* NaPbNbTcO<sub>6</sub> [Cm, no. 8]: DFT-r2SCAN net spin moment 0.0 μ_B/atom
* Tc2RuPd [P63/mmc]: DFT-r2SCAN net spin moment 0.0 μ_B/atom
* intermetallic Pd<sub>2</sub>AuIn<sub>4</sub>Ga<sub>2</sub> [C2/m, no. 12]: DFT-r2SCAN density ρ 9.06 g/cm³, E<sub>compound</sub> − E<sub>competing</sub> phases 44 meV/atom, cohesive energy (E<sub>coh</sub>) 3.37 eV per atom, total DOS at the Fermi energy 0.29 per eV per atom
* H<sub>2</sub>O (water) [P4<sub>2</sub>nm, no. 102], spin-paired calculation: r2SCAN+rVV10 V/N 6 Å3/atom [experimental value: H2O (R-3): volume 8.45 Å³/atom (diffraction)]
* SrCuSeF [P4/nmm, no. 129]: r2SCANh formation enthalpy -2.3 eV per atom
* Sb<sub>2</sub>O<sub>3</sub> (antimony trioxide) [Cmc2<sub>1</sub>, no. 36]: r2SCAN+D4 formation enthalpy -1.4 eV per atom [experimental value: Sb4O6 (cubic, Fd-3m): formation enthalpy -1440.6 kJ/mol (298 K)]
* barium aluminum rhenium oxide BaAlReO<sub>6</sub> [P312, no. 149], spin-paired calculation: DFT-r2SCAN density ρ 5.82 g/cm³, cohesive energy (E<sub>coh</sub>) 5.92 eV per atom
* lithium nickel oxide Li<sub>3</sub>NiO<sub>3</sub> [P312, no. 149]: DFT-r2SCAN net spin moment 0.0 μ_B/atom
* Fe<sub>6</sub>Ge<sub>2</sub>P [P-62m, no. 189]: DFT-PBE density ρ 7.82 g/cm³, E<sub>compound</sub> − E<sub>competing</sub> phases 13 meV/atom, cohesive energy (E<sub>coh</sub>) 4.72 eV per atom, total DOS at the Fermi energy 0.75 per eV per atom
* FeO<sub>2</sub> (iron dioxide) [Pa-3, no. 205]: r2SCAN+U (remark: the magnetic order is undecided) net spin moment 0.0 μ_B/atom
* lithium thallium gadolinium fluoride Li<sub>3</sub>Tl<sub>3</sub>Gd<sub>2</sub>F<sub>12</sub> [P1, no. 1]: r2SCAN+rVV10 (remark: the magnetic order is undecided) net spin moment 0.7 μ_B/atom
* MgAl2H8 [P2]: DFT-HSE06 calculated direct band gap 4.89 eV
* ruthenium rhodium boride RuRh<sub>3</sub>B<sub>4</sub> [Pmm2, no. 25]: DFT-r2SCAN formation enthalpy -0.4 eV per atom
* potassium manganese oxide KMn<sub>2</sub>O<sub>4</sub> [P2<sub>1</sub>/m, no. 11]: DFT-PBE density ρ 3.89 g/cm³, E<sub>compound</sub> − E<sub>competing</sub> phases -13 meV/atom, cohesive energy (E<sub>coh</sub>) 4.79 eV per atom, total DOS at the Fermi energy 0.52 per eV per atom
* SiPH<sub>6</sub>Br [R3, no. 146]: DFT-HSE06 calculated direct band gap 5.93 eV
* Ni<sub>3</sub>Si<sub>5</sub>B [P3m1, no. 156]: DFT-PBE density ρ 4.85 g/cm³, E<sub>compound</sub> − E<sub>competing</sub> phases 154 meV/atom, cohesive energy (E<sub>coh</sub>) 5.01 eV per atom, total DOS at the Fermi energy 0.19 per eV per atom
* Cs3InH6 [C2/m]: DFT-r2SCAN formation enthalpy -0.2 eV per atom
* sodium zinc oxide Na<sub>2</sub>Zn<sub>6</sub>O<sub>7</sub> [C2/m, no. 12]: DFT-r2SCAN formation enthalpy -1.6 eV per atom
* monoclinic cobalt diarsenide: DFT-PBE V/N 16 Å3/atom [experimental value: volume 15.42 Å³/atom (diffraction)]
* Cs2CrSe2 [Ibam]: DFT-r2SCAN net spin moment 0.0 μ_B/atom
* NaAlH<sub>4</sub> (sodium alanate) [P2<sub>1</sub>/c, no. 14]: DFT-HSE06 formation enthalpy -0.1 eV per atom [experimental value: NaAlH4 (I41/a): formation enthalpy -27 kcal/mol (298 K, crystalline)]
* Ca<sub>3</sub>C<sub>3</sub>S [Cm, no. 8]: DFT-HSE06 calculated energy band gap 1.6 eV
* Nd2(OH)6·3H2O [Pmn21]: r2SCAN+rVV10 formation enthalpy -1.7 eV per atom
* BiSeBr (bismuth selenobromide) [P3m1, no. 156]: r2SCAN+rVV10 calculated energy band gap 1.6 eV [experimental value: BiSeBr (Pnma): optical gap 1.54 eV (light polarised E perpendicular to c)]
* potassium sodium telluride KNaTe [P6<sub>3</sub>/mmc, no. 194]: DFT-r2SCAN net spin moment 0.0 μ_B/atom
* europium aluminum hydride EuAl<sub>2</sub>H<sub>8</sub> [C2/m, no. 12]: DFT-r2SCAN (remark: the magnetic order is undecided) maximum local moment m<sub>max</sub> 6.70 μ_B, magnetization 0.61 T, spin polarization ratio at the Fermi energy (absolute value) 100 %, energy of the lowest non-ferromagnetic order relative to the ferromagnetic state 2 meV per magnetic atom
* spinel manganese orthostannate: r2SCAN+U net spin moment 0.0 μ_B/atom [experimental value: saturation moment per atom 0.05 μB (spinel, 0 K)]
* intermetallic Co<sub>3</sub>Rh [P6<sub>3</sub>/mmc, no. 194]: DFT-PBE maximum local moment m<sub>max</sub> 1.84 μ_B, magnetization 1.48 T, spin polarization ratio at the Fermi energy (absolute value) 52 %, energy of the lowest non-ferromagnetic order relative to the ferromagnetic state 27 meV per magnetic atom
* BaBeSiO<sub>4</sub> [F-43m, no. 216]: DFT-HSE06 net spin moment 0.0 μ_B/atom
* MnSbO<sub>2</sub>F<sub>4</sub> [P1, no. 1]: r2SCAN+U net spin moment 0.0 μ_B/atom
* ScGe [Pm-3m]: DFT-PBE net spin moment 0.0 μ_B/atom
* cubic cesium lead fluoride [Pm-3m, no. 221]: DFT-PBE V/N 24 Å3/atom [experimental value: volume 22.12 Å³/atom (diffraction)]